Q: What does GGA-PBE give for Ti$_{3}$Co$_{3}$SiGe$_{2}$ [#174]?
A: The formation energy is -0.7 eV per atom.

Q: What does PW91 give for Mg$_{2}$SnGeN$_{4}$ [#7] (remark: doubtful: it includes the strain energy of another functional's geometry)?
A: The formation energy is -0.5 eV per atom.

Q: What does LDA give for an ultrathin sheet of ScGe$_{2}$SbS$_{5}$ [#156] (1L) (remark: doubtful: it includes the strain energy of another functional's geometry)?
A: The formation energy is -0.8 eV per atom.

Task: estimate the r2SCAN+D4 result for aluminum nitride (AlN).
Answer: formation energy -1.7 eV per atom
As measured, it has a formation enthalpy of -318 kJ/mol (hexagonal, 298.15 K).

Q: What does MACE-MPA-0 (machine-learned potential) give for geikielite (magnesium titanate)?
A: The formation energy is -3.1 eV per atom.
In experiments on MgTiO3 (R-3), the formation enthalpy is -1570 kJ/mol (298 K, Kubaschewski's thermochemical tables).

Task: estimate the PET-OMat-S (machine-learned potential) result for Ta$_{3}$Nb$_{3}$As$_{5}$P [#8].
Answer: formation energy -0.6 eV per atom

Task: estimate the MACE-MPA-0+D3(BJ) (machine-learned potential) result for an ultrathin sheet of SnZnTe$_{2}$ [#160] (1L).
Answer: formation energy -0.1 eV per atom

Q: What does GGA-PBEsol give for an ultrathin sheet of Sn$_{3}$Se$_{5}$S?
A: The formation energy is -0.3 eV per atom.

Q: What does GGA-PBEsol give for W$_{3}$Ta$_{3}$B$_{2}$P$_{2}$ [#38]?
A: The formation energy is -0.5 eV per atom.

Q: What does WC give for scandium aluminate (ScAlO$_{3}$) [#155] (remark: doubtful: it includes the strain energy of another functional's geometry)?
A: The formation energy is -3.3 eV per atom.

Q: What does GGA-PBEsol give for Cs$_{4}$IrCuC$_{4}$ [#164]?
A: The formation energy is 0.2 eV per atom.

Q: What does PET-MAD-S 1.6 (machine-learned potential) give for AgCuIn$_{4}$ [#97]?
A: The formation energy is 0.0 eV per atom.

Q: What does GGA-PBE give for C49 hafnium disilicide (remark: doubtful: it includes the strain energy of another functional's geometry)?
A: The formation energy is -0.6 eV per atom.

Task: estimate the GGA-PBEsol result for C49 titanium disilicide [#63].
Answer: formation energy -0.7 eV per atom
In the lab, TiSi2 (Fddd) shows a formation enthalpy of -42.9 kcal/mol (298 K).

Q: What does GGA-PBE give for Al$_{2}$InGa$_{3}$As$_{6}$ [#157] (remark: doubtful: it includes the strain energy of another functional's geometry)?
A: The formation energy is -0.4 eV per atom.

Task: estimate the PET-MAD-S 1.6 (machine-learned potential) result for PbSnSeTe [#160].
Answer: formation energy -0.5 eV per atom